First-principles data

We ran DFT (PBE) on divanadium pentasulfide (space group I4/mmm, #139) and found that its volume is 29.5 Å³/atom.
We ran EAM (force field) on L12 Ni3Fe (space group Pm-3m) (at 2.5 GPa) (remark: without LO-TO splitting) and found that its top optical phonon is 453 cm-1.
When Rh₂ZnGe₃ (space group Fmm2, #42) is calculated with LAK, the density of states within about 0.2 eV of the Fermi level is 0.421 states/eV per atom.
We ran DFT (PBE) on Ca₂Zn₂S₃Se (space group P3m1, #156) and found that its elastic constant C13 is 33.08 GPa, its elastic constant C33 is 90.95 GPa, its elastic constant C44 is 0.57 GPa and its Poisson's ratio (Hill average) is 0.437.
We ran LDA (VWN) on Hf₂Pt₃Se₁₀ (space group P3̄m1, #164) and found that its density of states within about 0.4 eV of the Fermi level is 0.194 states/eV per atom.
When Mg₂Cd₄Se₃Te₃ (space group P3m1, #156) (ε_[112̄0] = -1.6%, uniaxial) is calculated with MACE-MPA-0+D3(BJ) (machine-learned potential), the energy relative to the unstrained cell is 0.883 meV/atom and the uniaxial stress, positive in tension is -0.570 GPa.
When yttrium orthoaluminate (space group R3m, #160) is calculated with hybrid DFT (HSE06), the calculated band gap is 4.60 eV.
When Nb₃N₅ (space group Cmcm, #63) (ε_[100] = +2.4%, uniaxial) is calculated with DFT (PBE), the longest distance from N to its first shell of neighbours is 2.298 Å and the mean transverse strain is -0.845 %.
We ran MACE-MPA-0 (machine-learned potential) on Sr₃HfTiO₇ (space group I4mm, #107) (ε_[001] = -0.75%, uniaxial) and found that its energy relative to the unstrained cell is 0.527 meV/atom and its uniaxial stress, positive in tension is -1.601 GPa.
When IrTe2 (space group P-3m1) is calculated with DFT-LDA, the volume is 23.5 Å³/atom. In experiments on IrTe2 (C2), the volume is 23.77 Å³/atom (100 K, diffraction).
We ran DFT (PBEsol) on silver indium diselenide (space group P4/nmm, #129) (-3% isotropic strain within the (001) plane) and found that its strain normal to the (001) plane is 8.143 %.
We ran DFT (PBEsol) on wurtzite zinc(II) selenide (space group P6₃mc, #186) (+2% isotropic strain within the (0001) plane) and found that its lattice constant a is 4.054 Å, its lattice constant c is 6.451 Å, its density is 5.222 g/cm³, its mean distance to the nearest neighbour is 2.449 Å, its shortest distance from Zn to its first shell of neighbours is 2.449 Å and its longest distance from Zn to its first shell of neighbours is 2.466 Å. When unstrained ZnSe (hexagonal, P63mc) is measured, a = 3.996, c = 6.53 Å. When unstrained ZnSe (wurtzite, P63mc) is measured, the density is 5.26 g/cm³ (300 K).